Calculated properties

rock-salt SnS (Fm-3m) by PBEsol => volume 23.5 Å³ per atom [measured: volume = 24.39 Å³/atom (diffraction)]
orthorhombic Ag2Tl2AsCl (#31), under uniaxial strain of +2% in the [001] direction by PBE => longest distance from Ag to its first shell of neighbours 2.727 Å, mean transverse strain -1.174 %
rhombohedral Sc2O3 (#160) by rigid-ion Morse (force field) => volume 12.7 Å³ per atom [measured: Sc2O3 (Ia-3): volume = 11.89 Å³/atom (296 K, diffraction)]
cubic CoW3 (#225) by PBE => net magnetic moment 0.34 μB per atom